Computed values

Calculations on LuO$_4$Ta in P-4m2, tetragonal (under an applied pressure of 3 GPa) with PET-MAD-S 1.6 (machine-learned potential) yield a V/N of 10.9 Å3/atom. When LuO4Ta (P2/c) at ambient pressure is measured, the volume is 11.92 Å³/atom (diffraction).
With CHGNet 0.3.0 (machine-learned potential), we obtain for ordered Ga$_{0.5}$Al$_{0.5}$As in P3m1, trigonal ((0001) biaxial strain, ε = +1.2%) a V/N of 23.9 Å3/atom.
Calculations on PtS$_4$V in P2/m, monoclinic (under an applied pressure of 6 GPa) with PBE yield a V/N of 17.0 Å3/atom.
With r²SCAN, we obtain for Heusler Ga$_2$LiRh a V/N of 13.5 Å3/atom. Measurements on Ga2LiRh (Fm-3m) find a volume of 13.55 Å³/atom (diffraction).